DFT results

Calculations on ordered Ge0.2Sn0.8C (R3m) with PBEsol yield an energy of formation of 0.9 eV/atom. Calculations on Cr4GaSiC2 (P-6m2) with LDA yield an energy of formation of -0.2 eV/atom. As measured, IrV (P4/mmm) has a volume of 14.00 Å³/atom (diffraction). With PBEsol, we obtain for L10 IrV a volume of 13 Å³/atom. Calculations on BiGa2N3 (Cm) with PET-MAD-S 1.6 (machine-learned potential) yield a bulk modulus of 123 GPa. Measurements on GaSb (F-43m) find a density of 5.6 g/cm³ (zincblende, 300 K) and a = 6.096 Å (300 K). With PBE, we obtain for zinc-blende GaSb (F-43m) a density of 5.311 g/cm³, a mean distance to the nearest neighbour of 2.689 Å, a lattice constant a of 6.210 Å and a mean distance from the Sb site to its 4 nearest neighbours of 2.689 Å. With GFN1-xTB (tight binding), we obtain for Ge9Si7 (P3m1) (+1.5% biaxial strain in the (10-10) plane) (remark: doubtful: so small a gap may close between the k-points) a computed band gap of 0.1 eV. Calculations on ScAl2Sb3 (P-6m2) with PBE yield a density of 5.267 g/cm³, a mean distance to the nearest neighbour of 2.874 Å, a lattice constant a of 4.140 Å, a lattice constant c of 9.861 Å and a mean distance from the Sb site to its 6 nearest neighbours of 2.902 Å. Calculations on TiRuIr2O8 (Cmm2) (under uniaxial strain of -0.8% in the [010] direction) with SevenNet-0 (machine-learned potential) yield an energy relative to the unstrained cell of 0.657 meV/atom and a uniaxial stress, positive in tension of -2.404 GPa. Calculations on BSi2N (Pmm2) with PBEsol yield a volume of 11 Å³/atom. Calculations on ordered Ba0.5Sr0.5HfO3 (Fm-3m) with PW91 (remark: doubtful: the cell's symmetry or starting geometry may have kept it from a lower structure) yield a mean electron mass of 0.47 m_e. With HSEsol, we obtain for ordered CdS0.6Se0.4 (R3m) (biaxially strained by +1% in the (0001) plane) a computed band gap of 1.6 eV. With PBE, we obtain for MoW2NbC4 (Pmm2) a volume of 11 Å³/atom.